Simulation summary

In the lab, TaTe2 (phase not stated) shows a density of 9.4 g/cm³ (monoclinic). Calculations on 1T-tantalum ditelluride in P-3m1, no. 164 with r²SCAN+D4 yield a density of 8.69 g/cc, a formation energy ΔE$_{cp}$ relative to the most competing phases of 37 meV per atom and a density of states at the Fermi level of 0.60 per eV per atom. Calculations on the (01-12) surface of SrAlSiH in P3m1 with DFT-r2SCAN (remark: may be polar) yield a surface energy γ of 0.97 J/m². Calculations on HgIn4Te3 in P-3m1 with r²SCAN+rVV10 (remark: with most of the surface rearranged) yield an average surface energy of the equilibrium crystal shape of 0.264 J/m², a fraction of the Wulff shape covered by the predominant {hkl} family of 29 %, a Wulff shape flatness of 1.35, an elongation of the equilibrium crystal habit of 1, a Wadell sphericity of the Wulff polyhedron of 0.93 and a formation energy of a 5 nm nanoparticle of -0.145 eV atom⁻¹. Experiment gives Ag2CdSiS4 (Pmn21) a band gap of 2.56 eV (powder, diffuse reflectance). Calculations on monoclinic Ag$_{2}$CdSiS$_{4}$ in Pc, no. 7 with DFT-r2SCAN yield a computed energy gap of 1.86 eV. With RPBE, we obtain for the (0001) surface of SrCuBi in P63/mmc (remark: on (0001), next to Bi, Cu and Sr) a final-state energy E$_{FS}$ for O$_{2}$ dissociation (adjacent fragments, RPBE) of -4.65 eV. Calculations on the (101) surface of Ni13Zn3 in I4/mmm with DFT-r2SCAN yield a surface energy γ of 2.10 J/m². With PET-MAD, by classical dynamics at 300 K, we obtain for monoclinic Ca$_{3}$Ga$_{2}$P$_{4}$ in C2/c, no. 15 (temperature: 1200) a coefficient of linear thermal expansion (CLTE) at 300 K from MD simulations using a universal machine-learning potential of 14.3 ppm/°C. Calculations on tetragonal Hf$_{5}$VSb$_{2}$ in I4/mcm, no. 140 with DFT-r2SCAN yield a magnetic moment of 0.00 μB per atom. Calculations on tetragonal In$_{2}$TeS$_{2}$ in I4$_{1}$md, no. 109 with DD-r²SCANH with spin-orbit coupling yield a computed energy gap of 2.92 eV. With DFT-PBEsol, we obtain for a (110) slab of antiperovskite Sc$_{3}$SnC a work function of 2.59 eV. Calculations on Ga8O5(BO4)(BO3)3 in Cm with DFT-r2SCAN yield a ΔH$_{f}$ of -2.21 eV atom⁻¹. Calculations on ZnTaO3 in P-1 with DFT-HSE06 yield a computed minimum vertical gap between the valence and conduction bands of 2.89 eV, a bandgap calculated with spin–orbit coupling (SOC) of 2.77 eV, a density of 7.10 g/cc and a formation energy ΔE$_{cp}$ relative to the most competing phases of 117 meV per atom. With r²SCAN+rVV10, we obtain for tetragonal lanthanum aluminum germanide in I4$_{1}$md, no. 109 an elongation of the equilibrium crystal habit of 1.04, a Wulff shape flatness of 1, an average surface energy of the equilibrium crystal shape of 1.16 J/m², a formation energy of a 5 nm nanoparticle of -0.600 eV atom⁻¹ and a Wadell sphericity of the Wulff polyhedron of 0.95. Calculations on cubic Sm$_{2}$Pt$_{2}$O$_{7}$ in Fd-3m, no. 227 with the study of doping limits (r²SCAN, against HSE06's band edges) yield an n-type pinning energy below the CBM of -0.06 eV and a p-type dopability limit above the valence band edge of -0.79 eV. Calculations on MnFeCo2 in P4/mmm with DFT-r2SCAN yield a density of 8.22 g/cc, a formation energy ΔE$_{cp}$ relative to the most competing phases of 19 meV per atom and a density of states at the Fermi level of 0.47 per eV per atom. With DFT-HSE06, we obtain for tetragonal calcium hafnate in I4/mcm, no. 140 a magnetic moment of 0.00 μB per atom.